Computed values

| crystal | space group | case | functional | calculated VBM–CBM gap [eV] | lab value |
|---|---|---|---|---|---|
| Ba<sub>2</sub>Bi<sub>2</sub>O<sub>2</sub>Se<sub>3</sub> | C2/m | - | r²SCAN+rVV10 | 1.62 | - |
| CaNi<sub>0.75</sub>Fe<sub>0.25</sub>Si<sub>2</sub>O<sub>6</sub> | C2/c | random solid solution | DFT-HSE06 | 3.52 | - |
| Gd<sub>0.75</sub>Y<sub>0.25</sub>VO<sub>3</sub> | Pnma | random solid solution | DFT-HSE06 | 2.36 | - |
| Sr6YMn0.5Sc0.5(BO3)6 | P-1, No. 2 | random-alloy phase | DFT-HSE06 | 3.02 | - |
| CuAl<sub>0.625</sub>Ga<sub>0.375</sub>Se<sub>2</sub> | I-42d | random solid solution | DFT-HSE06 | 1.86 | - |
| InGaN (In fraction 0.25) | P6<sub>3</sub>mc | random solid solution | DFT-HSE06 | 2.32 | In0.25Ga0.75N (alloy, wurtzite, P63mc): band gap = 2.71 eV (film, spectroscopic ellipsometry) |
| Li<sub>3</sub>Ta<sub>12</sub>O<sub>31</sub> | Pm | - | DFT-r2SCAN | 0.00 | - |
| (Ag<sub>0.9</sub>Cu<sub>0.1</sub>)<sub>2</sub>ZnSnS<sub>4</sub> | I-42m | random solid solution | DFT-HSE06 | 1.27 | - |
| BaCaIr<sub>2</sub>Si<sub>2</sub> | P4mm | - | r²SCAN+rVV10 | 0.00 | - |
| Sb<sub>2</sub>AsS<sub>2</sub> | C2/m | - | r²SCAN+rVV10 | 0.35 | - |
| TaRhTe4 | Pmn21 | - | r²SCAN+rVV10 | 0.00 | - |
| scandium oxide chloride | Pmmn | - | r²SCAN+rVV10 | 4.78 | - |
| CuAl<sub>0.25</sub>Ga<sub>0.75</sub>Se<sub>2</sub> | I-42d | random solid solution | DFT-HSE06 | 1.54 | - |
| CoPt0.25Sn0.75F6 | R-3 | random alloy | DFT-HSE06 | 3.54 | - |
| Cu2.25Ag0.75AsS4 | Pmn21 | random alloy | DFT-HSE06 | 0.98 | - |
| Mg3Nb6O11 | P-3m1 | - | DFT-r2SCAN | 0.50 | - |
| Y3TaO7 | Cmcm | - | DFT-r2SCAN | 4.06 | - |
| cubic double perovskite Ba<sub>2</sub>CaOsO<sub>6</sub> | - | - | DFT-r2SCAN | 0.00 | - |
| Sr2RhIrSi2 | P-4m2 | - | r²SCAN+rVV10 | 0.00 | - |
| Ca<sub>0.5</sub>Sr<sub>3.5</sub>IrO<sub>6</sub> | R-3c | random solid solution | DFT-HSE06 | 1.39 | - |
| (Ag<sub>0.6335</sub>Cu<sub>0.3665</sub>)<sub>2</sub>ZnSnS<sub>4</sub> | I-42m | random solid solution | DFT-HSE06 | 1.16 | - |
| ZrMnP | Pnma | - | DFT-r2SCAN | 0.00 | - |
| iron(III) oxide bromide | Pmmn | - | r²SCAN+U+rVV10 | 1.63 | - |
| ZnTe0.244S0.756 | F-43m | random alloy | DFT-HSE06 | 2.43 | - |
| MgW<sub>0.25</sub>Mo<sub>0.75</sub>O<sub>4</sub> | P2/c | random solid solution | DFT-HSE06 | 4.07 | - |
| Ga<sub>0.9</sub>In<sub>0.1</sub>TaO<sub>4</sub> | P2/c | random solid solution | DFT-HSE06 | 5.20 | - |
| NbMoS<sub>4</sub> | Cmm2 | - | r²SCAN+rVV10 | 0.06 | - |
| Ca0.375Y0.625VO3 | Pnma | random alloy | DFT-HSE06 | 1.36 | - |
| Cu<sub>2</sub>ZnSi<sub>0.125</sub>Ge<sub>0.875</sub>S<sub>4</sub> | Pmn2<sub>1</sub> | random solid solution | DFT-HSE06 | 1.85 | - |
| Ti5TaO12 | C2/m | - | DFT-r2SCAN | 0.00 | - |
| GaN<sub>0.964</sub>As<sub>0.036</sub> | F-43m | random solid solution | DFT-HSE06 | 2.41 | - |
| Ca0.1Sr0.9MoO4 | I41/a | random alloy | DFT-HSE06 | 5.20 | - |